Simulation summary

Experimentally, ZnO (P63mc) has a highest zone-centre phonon of 552 cm⁻¹ (the silent B1 mode, at 10 K, by inelastic neutron scattering, on a single crystal). With PBE+D3(BJ), we obtain for ZnO (space group P4/nmm) (remark: without LO-TO splitting) a highest zone-center phonon of 555 cm⁻¹.
With r²SCAN, we obtain for Al3P2As (space group P3m1, trigonal) (lattice parameters set to Ga3P2As values) (remark: without LO-TO splitting) a highest zone-center phonon of 449 cm⁻¹.
Calculations on EuPtAlZn2 (space group Imm2, orthorhombic) with MACE-MPA-0 (machine-learned potential) (remark: without LO-TO splitting) yield a highest zone-center phonon of 248 cm⁻¹.
With PET-OMAD-S (machine-learned potential), we obtain for Li2TaNbO6 (space group R-3) (remark: without LO-TO splitting) a highest zone-center phonon of 872 cm⁻¹.
With DFT-LDA, we obtain for ordered Ga0.25Al0.75As (space group Cm, monoclinic) ([001]–[010] shear strain: +3%) (remark: without LO-TO splitting) a highest zone-center phonon of 380 cm⁻¹.
With PET-OMAD-S (machine-learned potential), we obtain for VWMo2Si8 (space group I-4m2, tetragonal) (remark: without LO-TO splitting) a highest zone-center phonon of 414 cm⁻¹.
With GGA-PBE, we obtain for ordered In0.5Al0.5P (space group P3m1, trigonal) (biaxially strained by +1% in the (0001) plane) (remark: without LO-TO splitting) a highest zone-center phonon of 418 cm⁻¹.
With GGA-PBE, we obtain for Na2HgO2 (space group I4/mmm, tetragonal) (remark: without LO-TO splitting) a highest zone-center phonon of 596 cm⁻¹.
With GGA-PBEsol, we obtain for Ba2ZrSnO6 (space group Fm-3m, cubic) (remark: without LO-TO splitting) a highest zone-center phonon of 771 cm⁻¹.
Calculations on TaMnNiAl (space group F-43m, cubic) with SevenNet-0 (machine-learned potential) (remark: without LO-TO splitting) yield a highest zone-center phonon of 270 cm⁻¹.
With PET-OMat-S (machine-learned potential), we obtain for HfSn2N4 (space group Pm, monoclinic) (remark: without LO-TO splitting) a highest zone-center phonon of 795 cm⁻¹.
With GGA-PBE, we obtain for La2YAl3O9 (space group P4/mmm) (remark: without LO-TO splitting) a highest zone-center phonon of 791 cm⁻¹.
In experiments on unstrained LuH2 (Fm-3m), the highest zone-centre phonon is 1200 cm⁻¹ (powder, Raman spectroscopy). With GGA-PBE, we obtain for fluorite-type LuH2 (space group Fm-3m, cubic) (biaxially strained by -0.5% in the (111) plane) (remark: without LO-TO splitting) a highest zone-center phonon of 1190 cm⁻¹.
In experiments on unstrained BP (zinc blende, F-43m), the highest zone-centre phonon is 794 cm⁻¹ (300 K, Raman scattering). With PBE+D3(BJ), we obtain for zinc-blende BP (space group F-43m) (-2% uniaxial strain along [110]) (remark: without LO-TO splitting) a highest zone-center phonon of 852 cm⁻¹.
Calculations on Li2BaSi4 (space group Ima2, orthorhombic) with PET-OMat-S (machine-learned potential) (remark: without LO-TO splitting) yield a highest zone-center phonon of 488 cm⁻¹.
With MACE-MPA-0 (machine-learned potential), we obtain for Ga2AlBAs4 (space group Pm, monoclinic) (remark: without LO-TO splitting) a highest zone-center phonon of 404 cm⁻¹.